| formula | space group | method | result | observed |
|---|---|---|---|---|
| monoclinic Ta2ScYO8 | P2 | SevenNet-0 (machine-learned potential) | shear modulus (Hill average) 53.85 GPa; Young's modulus (Hill average) 143.7 GPa; Poisson's ratio (Hill average) 0.334; longitudinal speed of sound in a polycrystal 5.621 km/s; transverse speed of sound in a polycrystal 2.805 km/s; elastic Debye temperature 402.5 K | - |
| ZnGeN2 | R3m | SevenNet-l3i5 (machine-learned potential) | shear modulus (Hill average) 72.85 GPa; Young's modulus (Hill average) 189.3 GPa; elastic constant C11 281.9 GPa; elastic constant C12 125.2 GPa; elastic constant C13 76.31 GPa; elastic constant C33 295.2 GPa | - |
| PtNiGeSi | Pmc21 | MACE-MPA-0 (machine-learned potential) | shear modulus (Hill average) 63.33 GPa; Young's modulus (Hill average) 166.6 GPa | - |
| trigonal ordered GaTe0.25Se0.75 | P3m1 | PBE+D3(BJ) | shear modulus (Hill average) 18.19 GPa; Young's modulus (Hill average) 45.28 GPa; elastic constant C11 85.77 GPa; elastic constant C12 21.84 GPa | - |
| rock-salt MgSe | Fm-3m | SevenNet-0 (machine-learned potential) | shear modulus (Hill average) 32.31 GPa; Young's modulus (Hill average) 83.59 GPa; elastic constant C11 104.9 GPa; elastic constant C12 48.81 GPa; elastic constant C44 35.50 GPa; Poisson's ratio (Hill average) 0.294 | - |
| cubic Sr3AsBr3 | Pm-3m | PET-OMat-S (machine-learned potential) | shear modulus (Hill average) 19.36 GPa; Young's modulus (Hill average) 47.27 GPa; elastic constant C11 70.04 GPa; elastic constant C12 7.30 GPa; elastic constant C44 13.87 GPa; highest zone-centre vibration of the computed cell 140.6 cm⁻¹ | - |
| BeGeAs2 | P3m1 | PET-MAD-S 1.6 (machine-learned potential) | shear modulus (Hill average) 47.11 GPa; Young's modulus (Hill average) 114.7 GPa; elastic constant C11 140.2 GPa; elastic constant C12 40.67 GPa; elastic constant C13 22.65 GPa; elastic constant C33 155.2 GPa | - |
| zinc-blende CdSe | F-43m | PBE+D3 | shear modulus (Hill average) 13.90 GPa; Young's modulus (Hill average) 38.18 GPa; elastic constant C11 60.47 GPa; elastic constant C12 45.27 GPa; elastic constant C44 20.81 GPa; Poisson's ratio (Hill average) 0.374 | CdSe (F-43m): Young's modulus = 53 GPa (film, on GaSb (211)B substrate, nanoindentation); CdSe (P63mc): shear modulus = 15.3 GPa, Poisson's ratio = 0.38 (polycrystal, 295 K, from pulse-echo speeds of sound) |
| trigonal MoSi3C4 | P3m1 | PET-OMat-S (machine-learned potential) | shear modulus (Hill average) 113.3 GPa; Young's modulus (Hill average) 287.1 GPa; elastic constant C11 382.6 GPa; elastic constant C12 133.0 GPa; elastic constant C13 89.13 GPa; elastic constant C33 457.0 GPa | - |
| monoclinic Bi3Zn2Ba4Sb | Cm | PET-OMAD-S (machine-learned potential) | shear modulus (Hill average) 15.06 GPa; Young's modulus (Hill average) 38.57 GPa; highest zone-centre vibration of the computed cell 157.2 cm⁻¹; energy of mixing from Ba2ZnBi2 and Ba2ZnSb2 in the Ibam structure 0.851 meV/atom | - |
| tetragonal ordered Cd0.5Hg0.5Te | P-4m2 | PBE+D3(BJ) | shear modulus (Hill average) 12.40 GPa; Young's modulus (Hill average) 34.36 GPa; energy of mixing from HgTe and CdTe in the F-43m structure -0.885 meV/atom; transverse speed of sound in a polycrystal 1.340 km/s; elastic Debye temperature 138.9 K | - |
| tetragonal ordered BaHf0.5Zr0.5O3 | P4/mmm | PW91 | shear modulus (Hill average) 98.41 GPa; Young's modulus (Hill average) 243.4 GPa; elastic constant C11 277.1 GPa; elastic constant C12 99.77 GPa; elastic constant C13 80.29 GPa; elastic constant C33 310.3 GPa | - |